{"compound": "tetragonal Zn4PoTe2Se", "space_group": "No. 82", "method": "HSE06+D3", "calculated VBM–CBM gap [eV]": 1.83}
{"compound": "trigonal AlSi3C3N", "space_group": "No. 156", "method": "HSE", "calculated VBM–CBM gap [eV]": 3.15}
{"compound": "trigonal FeBi3Sr2O12", "space_group": "No. 162", "method": "HSE", "calculated VBM–CBM gap [eV]": 2.67}
{"compound": "chalcopyrite cadmium germanium diarsenide", "space_group": "No. 122", "method": "HSE", "calculated VBM–CBM gap [eV]": 0.44, "observed": "band gap = 0.57 eV"}
{"compound": "monoclinic CdHgAs4O12", "space_group": "No. 12", "method": "HSE", "calculated VBM–CBM gap [eV]": 3.00}
{"compound": "monoclinic tantalum(V) oxide", "space_group": "No. 12", "method": "HSE", "calculated VBM–CBM gap [eV]": 3.76, "observed": "Ta2O5 (Amm2): band gap = 4.0 eV (powder, diffuse reflectance)"}
{"compound": "NaTaB3", "space_group": "R-3m", "method": "r2SCAN+rVV10", "calculated VBM–CBM gap [eV]": 0.00}
{"compound": "β-lithium gallium oxide", "method": "HSE", "calculated VBM–CBM gap [eV]": 5.09, "observed": "band gap = 5.6 eV (orthorhombic)"}
{"compound": "tetragonal CaBa2Si2O5Br4", "space_group": "No. 90", "method": "r²SCAN", "calculated VBM–CBM gap [eV]": 4.80}
{"compound": "monoclinic Cu16Se3S5", "space_group": "No. 6", "method": "r²SCAN", "calculated VBM–CBM gap [eV]": 0.00}
{"compound": "monoclinic lead(II) chromate", "method": "G0W0 with spin-orbit coupling", "calculated VBM–CBM gap [eV]": 3.41, "observed": "band gap = 2.3 eV (monazite, monoclinic P21/n, optical absorption)"}
{"compound": "trigonal dysprosium(III) oxide", "space_group": "No. 164", "method": "HSE", "remark": "4f levels left out", "calculated VBM–CBM gap [eV]": 5.77, "observed": "Dy2O3 (Ia-3): band gap = 4.9 eV (optical edge)"}